Formula	Symmetry	System	Method	Remark	Net moment [μB per atom]	experimental value
VNbAs2Cl2	P2/m, no. 10	-	DFT (LDA)	-	0.00	-
VSnS4	P2/m, no. 10	-3% biaxial strain in the (100) plane	PBE+D3(BJ)	-	0.12	-
Mn3SnN	Pm-3m, no. 221	on the lattice of Mn3GaN	revPBE	-	0.43	unstrained Mn3SnN (perovskite, Pm-3m): saturation moment per atom = 0.396 μB (ferromagnetic, per Mn atom)
TaMnFe4	P-6m2, no. 187	-	DFT-PBEsol	-	1.44	-
LaScNiO4	I4mm	-	DFT-PBEsol	-	0.06	-
TiNbCrN3	Imm2, no. 44	-	DFT-PBE	-	0.33	-
ordered FeSe0.5Te0.5	C222, no. 21	-	DFT (r2SCAN)	-	0.00	-
CoPtPdNi	Pmmm, no. 47	-	DFT-PBEsol	-	0.88	-
TiYSc2O6	R32, no. 155	-	SCAN	-	0.10	-
KCuVN2	P-4m2, no. 115	-	DFT-PBE	-	0.17	-
Ti2VS4Se2	P3m1, no. 156	-	PBE+D3(BJ)	-	0.11	-
CrMnO4	Cmmm	-	PW91	-	0.16	Mn0.5Cr0.5O2 (alloy, orthorhombically distorted rutile, CaCl2 type, Pnnm): saturation moment per atom = 0.107 μB
PbNi2O3	Cmmm, no. 65	-	DFT-PBEsol	-	0.10	-
wolframite NiWO4	-	-3.6% uniaxial strain along [001], other dimensions held	mBJ	-	0.33	-
ordered MnGa0.5Al0.5	Pmmm, no. 47	spins ferromagnetic	RPBE	-	1.27	-
BaYMn2O5	P4/mmm, no. 123	spins ferromagnetic	DFT (LDA)	-	0.83	BaYMn2O5 (P4/nmm): saturation moment per atom = 0.1056 μB (powder, magnetization)
Rb2CoGe2O6	C2221	-	PBE+U	-	0.27	-
Cu2Co3Ni3	R-3m, no. 166	at 10 GPa	DFT-PBE	-	0.81	-
Mn6In2CN	P4/mmm, no. 123	-1.5% biaxial strain in the (001) plane, other dimensions held	DFT-PBEsol	-	0.75	-
KCrGe3O8	P-1, no. 2	-	PBE+U	-	0.23	-
Ti2YAl3O9	Cmmm, no. 65	-	DFT-PBE	-	0.13	-
B2 FeRh	-	-	DFT-PBE	-	2.15	saturation moment per atom = 1.85 μB (CsCl-type, polycrystal, 52.0 at.% Rh; high-temperature ferromagnetic phase, extrapolated to 0 K, magnetization)
CaFeO2	P4/mmm	-	DFT-PBEsol	doubtful	0.73	-
NiSnO2Cl2	-	two-dimensional structure, +0.75% uniaxial strain along a shortest lattice vector	DFT-PBE	doubtful: the k-mesh, or the interpolation on it, may be too coarse	0.34	-